[PET-OMAD-S (machine-learned potential)] tetragonal Co1 Ga5 Ti1 in P4/mmm, No. 123, under uniaxial strain of +1% in the [001] direction: average volume per atom = 15 Å^3/atom
[GGA-PBE] cubic C6 Fe20 In3 in Fm-3m, No. 225: average volume per atom = 11 Å^3/atom
[GGA-PBE] monoclinic N3 Ta2 Zr1 in C2/m, No. 12: average volume per atom = 11 Å^3/atom
[PET-OMat-S (machine-learned potential)] tetragonal ordered Ta₁.₅Nb₀.₅S₅ in P4mm, No. 99, at p = 2 GPa: average volume per atom = 33 Å^3/atom
[rev-vdW-DF2] monoclinic Br2 Co1 in C2/m, No. 12: average volume per atom = 23 Å^3/atom
[MACE-MPA-0 (machine-learned potential)] tetragonal La1 O4 Ta1 in P-4m2, No. 115: average volume per atom = 13 Å^3/atom [expt.: La1 O4 Ta1 (Cmc21): volume 13.63 Å³/atom (diffraction)]
[MACE-MPA-0 (machine-learned potential)] trigonal Mn2 Te3 Zn1 in P-3m1, No. 164, under uniaxial strain of -1.5% in the [0001] direction: average volume per atom = 24 Å^3/atom
[LDA] Pt3S2Se4 in Cm, +1% uniaxial strain along [001]: average volume per atom = 18 Å^3/atom
[vdW-DF-cx] orthorhombic Br1 Cl2 Cs3 in Immm, No. 71: average volume per atom = 44 Å^3/atom
[rev-vdW-DF2] hexagonal I1 Nb1 P1 in P-6m2, No. 187: average volume per atom = 25 Å^3/atom
[GGA-PBE] fcc Ru: average volume per atom = 14 Å^3/atom [expt.: Ru (P63/mmc): volume 13.55 Å³/atom (diffraction)]
[Buckingham (force field)] hexagonal O2 Ti1 in P6₂22, No. 180, -1% (10-10) biaxial strain: average volume per atom = 21 Å^3/atom [expt.: unstrained O2 Ti1 (P42/mnm): volume 10.41 Å³/atom (diffraction)]
[PBE+D3(BJ)] trigonal Ga6 In2 Se5 Te3 in P3m1, No. 156, at p = 2 GPa: average volume per atom = 26 Å^3/atom
[PET-OMAD-S (machine-learned potential)] rhombohedral C1 N1 Zr2 in R-3m, No. 166: average volume per atom = 12 Å^3/atom
[GGA-PBEsol] NiIn2S4 in Fd-3m: average volume per atom = 20 Å^3/atom
[PBE+U] Sr2CoVO6 in Cm: average volume per atom = 12 Å^3/atom
[PET-MAD-S 1.6 (machine-learned potential)] hexagonal C1 N1 Nb1 Ti1 in P-6m2, No. 187: average volume per atom = 12 Å^3/atom
[MACE-MPA-0 (machine-learned potential)] trigonal C1 Ge1 Si1 Sn1 in P3m1, No. 156: average volume per atom = 19 Å^3/atom
[GGA-PBE] trigonal Al2 Ga3 In1 P6 in P3m1, No. 156: average volume per atom = 22 Å^3/atom
[CHGNet 0.3.0 (machine-learned potential)] tetragonal Ca2 Mo1 Ni1 Sb4 in P-4m2, No. 115, at p = 6 GPa: average volume per atom = 22 Å^3/atom
[GGA-PBEsol] tetragonal Cu1 O1 Te1 V1 in P4/nmm, No. 129: average volume per atom = 15 Å^3/atom
[GFN1-xTB (tight binding)] rhombohedral Al3 In4 P7 in R3m, No. 160: average volume per atom = 24 Å^3/atom
[GGA-PBEsol] orthorhombic ordered AlP₀.₂₅As₀.₇₅ in Pmm2, No. 25: average volume per atom = 22 Å^3/atom
[GGA-PBEsol] monoclinic Au1 Br4 Rb1 in P2₁/c, No. 14: average volume per atom = 33 Å^3/atom [expt.: volume 33.87 Å³/atom (diffraction)]